Calculated properties

1. BaMn2Bi2 (I4/mmm): PBEsol (remark: not the ground state) a 4.536 Å, lattice constant c 13.23 Å, volumetric mass density 8.113 g/cm³, average nearest-neighbour interatomic distance 2.937 Å, closest atom–atom distance 2.760 Å [experiment: a = 4.49, c = 14.687 Å (ThCr2Si2-type tetragonal, 300 K, powder XRD)]
2. ordered CaMg0.5Zn1.5 (R-3m), Cd at the Zn position, 1 of 12 replaced: r2SCAN a 5.716 Å, lattice constant c 13.87 Å, ⟨d⟩ from the doped site to its 6 NNs 2.923 Å, per-atom volume change ΔV/V0 1.584 %
3. Nb3PdS6 (R-3): r2SCAN a 5.918 Å, lattice constant c 18.33 Å, volumetric mass density 5.175 g/cm³, average nearest-neighbour interatomic distance 2.468 Å, closest atom–atom distance 2.461 Å
4. 4Hb-TaS2, vanadium at the Ta position (site 1 of 2), 1 of 12 replaced: r2SCAN+D3(BJ) a 3.346 Å, lattice constant c 23.76 Å, ⟨d⟩ from the doped site to its 6 NNs 2.424 Å, per-atom volume change ΔV/V0 0.320 %
5. Hf3Ta2Ge3 (P63/mcm), Pb at the Ge position, 1 of 12 replaced: r2SCAN a 7.884 Å, lattice constant c 5.417 Å, ⟨d⟩ from the doped site to its 11 NNs 2.952 Å, per-atom volume change ΔV/V0 1.708 %
6. Hg3ZnTe4 (Amm2), As substituting for Te (next to 3 Hg and 1 Zn), 6.25% As: r2SCAN a 4.525 Å, b-axis length 9.060 Å, lattice constant c 12.91 Å, ⟨d⟩ from the doped site to its 4 NNs 2.533 Å, per-atom volume change ΔV/V0 -1.805 %
7. K2CdGeO4 (I-4): r2SCAN a 5.928 Å, lattice constant c 7.544 Å, volumetric mass density 4.099 g/cm³, average nearest-neighbour interatomic distance 2.060 Å, closest atom–atom distance 1.766 Å
8. ordered Hf0.5Zr0.5N (P-6m2), Ti at the Hf position, 1 of 9 replaced: r2SCAN a 3.153 Å, lattice constant c 5.450 Å, ⟨d⟩ from the doped site to its 6 NNs 2.239 Å, per-atom volume change ΔV/V0 -0.876 %
9. ordered CdS0.75Se0.25 (C2/m), Br at the S position (site 2 of 2), 1 of 12 replaced: r2SCAN a 13.01 Å, b-axis length 3.922 Å, lattice constant c 6.784 Å, ⟨d⟩ from the doped site to its 6 NNs 2.949 Å, per-atom volume change ΔV/V0 1.649 %
10. OsSi2 (Cmce), Co at the Os position (site 1 of 2), 1 of 16 replaced: r2SCAN a 10.18 Å, b-axis length 8.086 Å, lattice constant c 8.202 Å, ⟨d⟩ from the doped site to its 8 NNs 2.401 Å, per-atom volume change ΔV/V0 -0.445 %
11. Cu2FeSiSe4 (Fmm2), Ga substituting for Si, 1 in 4: PBEsol a 7.728 Å, b-axis length 7.758 Å, lattice constant c 10.93 Å, ⟨d⟩ from the doped site to its 4 NNs 2.419 Å, per-atom volume change ΔV/V0 0.637 %
12. Li4Pt3Si (R32), Sb at the Si position, 1 of 4 replaced: r2SCAN a 7.004 Å, lattice constant c 16.46 Å, ⟨d⟩ from the doped site to its 10 NNs 2.705 Å, per-atom volume change ΔV/V0 3.231 %
13. Ca2TaPt3Ge4 (P-4m2): r2SCAN a 4.162 Å, lattice constant c 11.01 Å
14. CaMnFeGe2 (I-4m2): r2SCAN a 4.055 Å, lattice constant c 10.93 Å
15. Cr3Ru (P4/mmm): r2SCAN (remark: doubtful) a 2.926 Å, lattice constant c 6.034 Å, volumetric mass density 8.261 g/cm³, average nearest-neighbour interatomic distance 2.542 Å, closest atom–atom distance 2.522 Å
16. TiNbMoGa (P4mm), Pb substituting for Ga, 1 in 8: r2SCAN a 3.291 Å, lattice constant c 6.066 Å, ⟨d⟩ from the doped site to its 14 NNs 3.018 Å, per-atom volume change ΔV/V0 1.743 %